GaInLu2O6 (P-6m2)
functional: MACE-MPA-0 (machine-learned potential)
G_Hill: 66.94 GPa
polycrystalline Young's modulus (Hill): 176.0 GPa
elastic modulus C11: 242.9 GPa
elastic modulus C12: 126.4 GPa
elastic modulus C13: 118.3 GPa
elastic modulus C33: 217.9 GPa

GaBNP (P3m1)
functional: PBEsol
G_Hill: 119.9 GPa
polycrystalline Young's modulus (Hill): 290.2 GPa
elastic modulus C11: 353.5 GPa
elastic modulus C12: 79.39 GPa
elastic modulus C13: 49.54 GPa

magnesium silicon nitride (MgSiN2) (P3m1)
functional: PBE
G_Hill: 82.14 GPa
polycrystalline Young's modulus (Hill): 208.3 GPa
elastic modulus C11: 285.2 GPa
elastic modulus C12: 103.7 GPa
elastic modulus C13: 64.47 GPa
experiment: MgSiN2 (Pna21): shear modulus = 113 GPa (powder), Young's modulus = 281 GPa (powder)

AlO6ScY2 (P-6m2)
functional: MACE-MPA-0 (machine-learned potential)
G_Hill: 65.62 GPa
polycrystalline Young's modulus (Hill): 171.8 GPa
elastic modulus C11: 213.2 GPa
elastic modulus C12: 112.7 GPa
elastic modulus C13: 117.4 GPa
elastic modulus C33: 227.2 GPa

CuAu-I-type AsGa2Sb
functional: PET-OMat-S (machine-learned potential)
G_Hill: 32.82 GPa
polycrystalline Young's modulus (Hill): 81.18 GPa
elastic modulus C11: 100.5 GPa
elastic modulus C12: 18.36 GPa
elastic modulus C13: 35.93 GPa
elastic modulus C33: 80.89 GPa

Y2InN3 (P-3m1)
functional: PBEsol
G_Hill: 95.69 GPa
polycrystalline Young's modulus (Hill): 242.2 GPa
elastic modulus C11: 328.1 GPa
elastic modulus C12: 105.8 GPa
elastic modulus C13: 92.54 GPa

CuInSn2 (P-3m1)
functional: PET-OMat-S (machine-learned potential)
G_Hill: 12.53 GPa
polycrystalline Young's modulus (Hill): 34.21 GPa
elastic modulus C11: 67.88 GPa
elastic modulus C12: 37.36 GPa
elastic modulus C13: 36.85 GPa
elastic modulus C33: 41.19 GPa

manganese(II) telluride (MnTe) (I-4m2)
functional: PBEsol
G_Hill: 9.11 GPa
polycrystalline Young's modulus (Hill): 25.47 GPa
highest spin moment of any atom: 4.023 μB
VRH Poisson's ratio: 0.397
longitudinal sound speed in the polycrystalline material: 3.197 km s⁻¹
polycrystalline shear wave velocity: 1.319 km s⁻¹
experiment: MnTe (F-43m): Young's modulus = 34 GPa (film, nanoindentation on the); MnTe (NiAs type, P63/mmc): ordered moment = 5 μB (for Mn); MnTe (hexagonal, P63/mmc): longitudinal speed of sound = 3.42 km/s (82 K, in 40 kOe magnetic field), transverse speed of sound = 1.83 km/s (81 K, in 40 kOe magnetic field)

Mg3S2Te (P3m1)
functional: SevenNet-0 (machine-learned potential)
G_Hill: 16.61 GPa
polycrystalline Young's modulus (Hill): 44.12 GPa
elastic modulus C11: 70.42 GPa
elastic modulus C12: 33.11 GPa
elastic modulus C13: 26.49 GPa
elastic modulus C33: 72.12 GPa

AgAuPdSn (Pm)
functional: PET-OMat-S (machine-learned potential)
G_Hill: 19.30 GPa
polycrystalline Young's modulus (Hill): 54.29 GPa
VRH Poisson's ratio: 0.406
longitudinal sound speed in the polycrystalline material: 3.197 km s⁻¹
polycrystalline shear wave velocity: 1.270 km s⁻¹
Debye temperature from elastic wave velocities: 162.3 K

B1 lead(II) sulfide
functional: PBE
G_Hill: 30.39 GPa
polycrystalline Young's modulus (Hill): 76.57 GPa
elastic modulus C11: 126.1 GPa
elastic modulus C12: 16.69 GPa
elastic modulus C44: 20.06 GPa
VRH Poisson's ratio: 0.260
experiment: shear modulus = 27.9 GPa (isotropic average of measured elastic constants), Young's modulus = 70.2 GPa (300 K, ultrasonic pulse-echo), C11 = 127 GPa (rock salt, 300 K), C12 = 29.8 GPa (cubic), C44 = 25 GPa (single crystal), Poisson's ratio = 0.27 (polycrystal, PECS sintered)

Ba2O6SnTi (Fm-3m)
functional: rigid-ion Morse (force field)
G_Hill: 88.35 GPa
polycrystalline Young's modulus (Hill): 223.5 GPa
elastic modulus C11: 240.0 GPa
elastic modulus C12: 117.8 GPa
elastic modulus C44: 113.2 GPa
VRH Poisson's ratio: 0.265

Al3As2P (P3m1), with the lattice vectors of Ga3PAs2
functional: PET-OMat-S (machine-learned potential)
G_Hill: 41.65 GPa
polycrystalline Young's modulus (Hill): 104.1 GPa
elastic modulus C11: 132.0 GPa
elastic modulus C12: 41.77 GPa
elastic modulus C13: 33.49 GPa
elastic modulus C33: 141.6 GPa

GeI2 (P42/mnm), on the lattice of SnI2
functional: PBE
G_Hill: 6.67 GPa
polycrystalline Young's modulus (Hill): 14.45 GPa
elastic modulus C11: 9.22 GPa
elastic modulus C12: -0.29 GPa
elastic modulus C13: 5.84 GPa

Mg3BiH3 (Pm-3m)
functional: PET-MAD-S 1.6 (machine-learned potential)
G_Hill: 21.71 GPa
polycrystalline Young's modulus (Hill): 55.26 GPa
elastic modulus C11: 80.61 GPa
elastic modulus C12: 20.43 GPa
elastic modulus C44: 17.41 GPa
VRH Poisson's ratio: 0.273

Ce2In2LiZn (P-6m2)
functional: PET-OMat-S (machine-learned potential)
G_Hill: 29.02 GPa
polycrystalline Young's modulus (Hill): 72.48 GPa
elastic modulus C11: 87.67 GPa
elastic modulus C12: 37.31 GPa
elastic modulus C13: 26.89 GPa
elastic modulus C33: 77.52 GPa

Cd2O4S (P2/c)
functional: SevenNet-l3i5 (machine-learned potential)
remark: doubtful: it relaxed to a cell whose proportions differ from the given one's by over 8%
G_Hill: 8.19 GPa
polycrystalline Young's modulus (Hill): 21.96 GPa

lithium scandate (LiScO2) (P41212)
functional: MACE-MPA-0+D3(BJ) (machine-learned potential)
G_Hill: 22.92 GPa
polycrystalline Young's modulus (Hill): 62.05 GPa
elastic modulus C11: 84.68 GPa
elastic modulus C12: 69.10 GPa
elastic modulus C13: 53.32 GPa
elastic modulus C33: 117.2 GPa

Ge4Si (R-3m)
functional: PET-OMat-S (machine-learned potential)
G_Hill: 46.55 GPa
polycrystalline Young's modulus (Hill): 111.4 GPa
elastic modulus C11: 130.4 GPa
elastic modulus C12: 30.89 GPa
elastic modulus C13: 22.53 GPa
elastic modulus C33: 137.8 GPa

SnSiGe2O8 (C2/m), C2/m order with 33% unlike pairs
functional: rigid-ion Morse (force field)
G_Hill: 141.4 GPa
polycrystalline Young's modulus (Hill): 361.1 GPa
ω_max(Γ) of the simulation cell: 972.6 cm^-1
total-energy difference E − E(ordered P-1): 19.98 meV/atom
VRH Poisson's ratio: 0.277
longitudinal sound speed in the polycrystalline material: 8.775 km s⁻¹

HgSeTeZn (P3m1)
functional: SevenNet-0 (machine-learned potential)
G_Hill: 12.27 GPa
polycrystalline Young's modulus (Hill): 33.60 GPa
elastic modulus C11: 57.37 GPa
elastic modulus C12: 36.02 GPa
elastic modulus C13: 31.59 GPa
elastic modulus C33: 72.05 GPa

HfO3TeZr (Pmm2)
functional: PBEsol
G_Hill: 28.63 GPa
polycrystalline Young's modulus (Hill): 69.47 GPa
VRH Poisson's ratio: 0.213
longitudinal sound speed in the polycrystalline material: 3.368 km s⁻¹
polycrystalline shear wave velocity: 2.033 km s⁻¹

CuAu-ordered GaInSb2 (P-4m2)
functional: PET-OMAD-S (machine-learned potential)
G_Hill: 22.52 GPa
polycrystalline Young's modulus (Hill): 57.39 GPa
elastic modulus C11: 77.15 GPa
elastic modulus C12: 15.87 GPa
elastic modulus C13: 32.76 GPa
elastic modulus C33: 64.38 GPa

NbP2Ta (Pc), Pc ordering, 38% unlike pairs
functional: PET-OMat-S (machine-learned potential)
G_Hill: 111.7 GPa
polycrystalline Young's modulus (Hill): 281.8 GPa